PBE+D3(BJ) predicts that NbWSe$_{3}$Te [P3m1] (biaxially strained by +1.5% in the (0001) plane) has a cell parameter a of 3.437 Å, a c-axis length of 12.90 Å, a density ρ of 8.066 g/cm3, an average nearest-neighbor distance ⟨d$_{NN}$⟩ of 2.604 Å, a minimum distance from Nb to its nearest neighbors of 2.573 Å and a d$_{max}$ from Nb to its first coordination shell of 2.777 Å.
LDA gives Fe$_{2}$Co$_{2}$Ni [I4mm] a cell parameter a of 2.394 Å, a c-axis length of 17.11 Å, a density ρ of 9.761 g/cm3 and an average nearest-neighbor distance ⟨d$_{NN}$⟩ of 2.374 Å.
Measurements on NiGe (Pnma) find a = 5.4, b = 3.45, c = 5.85 Å (powder, X-ray diffraction, on the paper's own axes). LDA gives orthorhombic NiGe [Pnma] (-1.5% uniaxial strain along [001]) a cell parameter a of 5.258 Å, a b-axis length of 3.447 Å, a c-axis length of 5.588 Å, a density ρ of 8.611 g/cm3, an average nearest-neighbor distance ⟨d$_{NN}$⟩ of 2.296 Å and a minimum distance from Ge to its nearest neighbors of 2.296 Å.
PBEsol gives a 2D sheet of TaSnSe$_{4}$ a cell parameter a of 3.589 Å, a b-axis length of 12.93 Å, an average nearest-neighbor distance ⟨d$_{NN}$⟩ of 2.623 Å and a z$_{max}$ − z$_{min}$ of the atomic positions of 3.451 Å.
Measurements on Al2Cu (θ, I4/mcm) find a density of 4.36 g/cm³. PBEsol predicts that fluorite-type Al$_{2}$Cu has a cell parameter a of 5.730 Å, a density ρ of 4.148 g/cm3 and an average nearest-neighbor distance ⟨d$_{NN}$⟩ of 2.481 Å.
PBEsol gives NbRu$_{4}$MoC$_{6}$ [P$\bar{6}$m2] (uniaxial strain ∥ [0001]: +1.5%) a cell parameter a of 2.881 Å, a c-axis length of 16.72 Å, a density ρ of 9.195 g/cm3, an average nearest-neighbor distance ⟨d$_{NN}$⟩ of 2.146 Å, a minimum distance from Ru to its nearest neighbors of 2.121 Å and a d$_{max}$ from Ru to its first coordination shell of 2.196 Å.
r2SCAN gives Si$_{7}$C [C2/m] (biaxially strained by +2.25% in the (001) plane) a cell parameter a of 24.56 Å, a b-axis length of 3.728 Å, a c-axis length of 6.301 Å, a density ρ of 2.412 g/cm3, an average nearest-neighbor distance ⟨d$_{NN}$⟩ of 2.163 Å and a minimum distance from C to its nearest neighbors of 1.969 Å.
PBE gives GeSi$_{5}$N$_{8}$ [R$\bar{3}$m] a cell parameter a of 5.561 Å, a c-axis length of 13.69 Å, a density ρ of 4.418 g/cm3, an average nearest-neighbor distance ⟨d$_{NN}$⟩ of 1.828 Å, a minimum distance from Ge to its nearest neighbors of 1.965 Å and a d$_{max}$ from Ge to its first coordination shell of 1.965 Å.